Computed values

We ran GGA-PBE on Fe (I4/mmm) and found that its lattice parameter along the a axis is 2.419 Å, its unit cell dimension c is 3.676 Å, its crystal density is 8.624 g/cc and its mean nearest-neighbour distance is 2.419 Å. Experiment gives Fe (cubic) a density of 7.86 g/cm³ (293 K).

We ran PBE+D3(BJ) on Ga5Al3Se8 (P3m1) and found that its lattice parameter along the a axis is 3.756 Å, its unit cell dimension c is 32.03 Å, its crystal density is 4.504 g/cc and its mean nearest-neighbour distance is 2.464 Å.

When FeB-type TiSi (Pnma) (+1.5% uniaxial strain along [001]) is calculated with GGA-PBE, the lattice parameter along the a axis is 6.508 Å, the lattice parameter b is 3.637 Å, the unit cell dimension c is 5.082 Å, the crystal density is 4.193 g/cc, the mean nearest-neighbour distance is 2.496 Å and the minimum distance from Si to its nearest neighbors is 2.411 Å. In experiments on TiSi (Pnma), a = 6.55, b = 3.64, c = 4.99 Å (published cell of synthetic TiSi, on the paper's own axes). In experiments on unstrained TiSi (orthorhombic, Pnma), the density is 4.32 g/cm³ (theoretical density).

We ran GGA-PBE on LiZnC$_{12}$ (P6/mmm) and found that its lattice parameter along the a axis is 4.296 Å, its unit cell dimension c is 11.79 Å, its crystal density is 1.907 g/cc and its mean nearest-neighbour distance is 1.700 Å.

We ran GGA-PBE on ordered Mg$_{0.5}$Zn$_{0.5}$O (Pm) and found that its lattice parameter along the a axis is 5.259 Å, its lattice parameter b is 3.040 Å, its unit cell dimension c is 7.427 Å, its crystal density is 5.105 g/cc, its mean nearest-neighbour distance is 2.129 Å and its angle β between the conventional lattice vectors a and c is 90.02 deg.

When In$_3$PSb$_2$ (P3m1) is calculated with r²SCAN, the lattice parameter along the a axis is 4.484 Å, the unit cell dimension c is 11.01 Å, the crystal density is 5.362 g/cc and the mean nearest-neighbour distance is 2.696 Å.

When Ag3VO4 (I-42m) is calculated with r²SCAN, the lattice parameter along the a axis is 4.972 Å, the unit cell dimension c is 9.817 Å, the crystal density is 6.002 g/cc and the mean nearest-neighbour distance is 1.946 Å.

We ran PBE+U on Tl$_2$MnF$_4$ (P4$_1$22) and found that its lattice parameter along the a axis is 7.715 Å and its unit cell dimension c is 9.737 Å.

When MgZn$_3$S$_2$Se$_2$ (P3m1) is calculated with GGA-PBE, the lattice parameter along the a axis is 3.987 Å, the unit cell dimension c is 13.15 Å, the crystal density is 4.058 g/cc and the mean nearest-neighbour distance is 2.414 Å.

We ran GGA-PBEsol on TaSbO5 (Pm) and found that its lattice parameter along the a axis is 3.865 Å, its lattice parameter b is 3.834 Å, its unit cell dimension c is 6.744 Å, its crystal density is 6.586 g/cc, its mean nearest-neighbour distance is 1.924 Å and its angle β between the conventional lattice vectors a and c is 105.1 deg.

When SnZrTi2O8 (Pmm2) is calculated with GGA-PBEsol, the lattice parameter along the a axis is 3.452 Å, the lattice parameter b is 3.489 Å, the unit cell dimension c is 10.45 Å, the crystal density is 5.721 g/cc and the mean nearest-neighbour distance is 1.971 Å.

When Ga3AlAs4 (Amm2) (-4.5% uniaxial strain along [001]) is calculated with GGA-PBE, the lattice parameter along the a axis is 4.138 Å, the lattice parameter b is 8.270 Å, the unit cell dimension c is 10.98 Å, the crystal density is 4.735 g/cc, the mean nearest-neighbour distance is 2.478 Å and the minimum distance from Ga to its nearest neighbors is 2.483 Å.

We ran GGA-PBEsol on high-temperature clinoenstatite (MgSiO3) (C2/c) (+1% uniaxial strain along [010]) and found that its lattice parameter along the a axis is 10.05 Å, its lattice parameter b is 8.816 Å, its unit cell dimension c is 5.308 Å, its crystal density is 3.066 g/cc, its mean nearest-neighbour distance is 1.704 Å and its minimum distance from Mg to its nearest neighbors is 2.015 Å. In the lab, unstrained MgSiO3 (phase not stated) shows a density of 3.192 g/cm³ (298 K).

When PbPd$_2$O$_3$ (Cmmm) (under 12 GPa pressure) is calculated with r²SCAN, the lattice parameter along the a axis is 4.076 Å, the lattice parameter b is 12.15 Å, the unit cell dimension c is 3.143 Å, the crystal density is 9.985 g/cc, the mean nearest-neighbour distance is 2.110 Å and the minimum distance from Pb to its nearest neighbors is 2.574 Å.

When TaMoN$_2$ (P-6) is calculated with GGA-PBEsol, the lattice parameter along the a axis is 5.149 Å, the unit cell dimension c is 5.734 Å, the crystal density is 11.54 g/cc, the mean nearest-neighbour distance is 2.053 Å, the minimum distance from Ta to its nearest neighbors is 2.134 Å and the distance from Ta to its farthest first-shell neighbor is 2.152 Å.

We ran GGA-PBE on SmCr$_4$Si (Cmmm) and found that its lattice parameter along the a axis is 5.251 Å, its lattice parameter b is 9.031 Å and its unit cell dimension c is 7.771 Å.